Calculated properties

formula & symmetry & case & method & remark & result & measured \\
\hline
Rh2Pd3Pt3 & C222 & - & MGGAC & - & DOS near EF (about ±0.2 eV) 1.727 states/eV per atom & - \\
BaSr2S3 & No. 15 & - & rev-vdW-DF2 & - & atomic volume 29.6 Å³/atom & - \\
face-centered cubic Mo & - & - & DFT-HSE06 & - & DOS near EF (about ±0.2 eV) 0.975 states/eV per atom; average vF 6.716 10⁵ m/s & - \\
NiCuAl4 & No. 12 & - & MACE-MPA-0 (machine-learned potential) & - & atomic volume 13.9 Å³/atom & - \\
VNi5Cu2 & I4/mmm & +2.4% biaxial strain in the (001) plane, other dimensions held & DFT-r2SCAN & - & DOS near EF (about ±0.2 eV) 0.690 states/eV per atom; strain-induced change in total energy 16.25 meV atom⁻¹; average in-plane normal stress (+ tensile, − compressive) 9.544 GPa & - \\
HgInGa4S8 & No. 111 & lattice parameters set to HgInGa4Se8 values & DFT (LDA) & - & DOS near EF (about ±0.4 eV) 0.244 states/eV per atom & - \\
WOCl4 & I4 & - & r²SCAN+rVV10 & - & B0 17 GPa & - \\
WTiCrC3 & No. 187 & P-6m2 ordered phase, 0% dissimilar pairs & DFT-HSE06 & - & magnetic moment per atom 0.04 μ_B/atom & - \\
In2VAsO8 & No. 82 & - & DFT-r2SCAN & - & threshold energy for strong absorption (10 per micrometer) 3.425 eV; reflectivity at 589 nm 16.20 %; 589 nm refractive index 2.347; optical extinction coefficient at a wavelength of 589 nm 0.000; 193 nm refractive index 2.347; optical extinction coefficient at a wavelength of 193 nm 1.008 & - \\
α-TeO2 & P41212 & +2% biaxial strain in the (001) plane & DFT-r2SCAN & - & hole eff. mass (directional harmonic avg.) 2.969 m0; median optical excitation energy 6.414 eV; strain-induced change in total energy 2.648 meV atom⁻¹; average in-plane normal stress (+ tensile, − compressive) 1.672 GPa & - \\
Au9AgIn2 & No. 123 & - & vdW-DF2 & - & calculated band gap 0.00 eV & - \\
YbPt & No. 221 & - & MS0 & 4f levels left out & calculated band gap 0.00 eV & - \\
In4AlN4Sb & R3m & -1% biaxial strain in the (0001) plane & DFT-r2SCAN & - & DOS near EF (about ±0.2 eV) 0.139 states/eV per atom; strain-induced change in total energy 2.602 meV atom⁻¹; average in-plane normal stress (+ tensile, − compressive) -2.302 GPa & - \\
LaBiH2I4 & No. 12 & - & HSE06+D3(BJ) & - & calculated minimum direct band gap 2.558 eV; hole eff. mass (directional harmonic avg.) 0.888 m0 & - \\
LiAgCrO4 & No. 82 & uniaxial strain ε = +3.6% along [001] & evGW@r²SCAN & - & calculated band gap 5.64 eV & - \\
UNiGa5 & No. 123 & - & DFT-PBEsol & not the ground state & lowest optical-branch frequency at the BZ center (negative for an imaginary mode) 99.63 1/cm & - \\
Lu3RuGa2Zn3 & No. 189 & - & DFT-HSE06 & - & B0 82 GPa & - \\
WNi8 & No. 139 & uniaxial strain ε = +2.4% along [100] & DFT-PBEsol & - & DOS near EF (about ±0.2 eV) 1.209 states/eV per atom; strain-induced change in total energy 5.053 meV atom⁻¹; longitudinal stress in uniaxial tension (+) or compression (−) 5.877 GPa & - \\
Rb2NbO3F & No. 107 & - & SevenNet-0 (machine-learned potential) & - & formation energy per atom -2.50 eV per atom & - \\
ZrSnSi2O8 & No. 82 & -3% biaxial strain parallel to (001) & DFT-PBEsol & - & CBM effective mass 0.47 m0 & - \\
TiRuNi3In3 & Amm2 & - & DFT-PBEsol & - & crystallographic density Dx 9.369 g cm⁻³; average distance from each atom to its closest neighbor 2.589 Å; cell length a 4.324 Å; unit-cell edge length b 8.953 Å; unit-cell parameter c 6.131 Å; average distance from the In site to its 14 nearest neighbors 2.868 Å & - \\
Ba3Y4O9 & R3 & - & optB88-vdW & - & calculated band gap 3.54 eV & band gap = 5.59 eV (powder, diffuse reflectance) \\
YAlN2 & No. 12 & - & DFT-r2SCAN & - & atomic volume 12.0 Å³/atom & - \\
WSBr4 & P-1 & at 0.5 GPa & rev-vdW-DF2 & - & atomic volume 27.7 Å³/atom & WSBr4 (P21/c) at ambient pressure: volume = 29.21 Å³/atom (diffraction) \\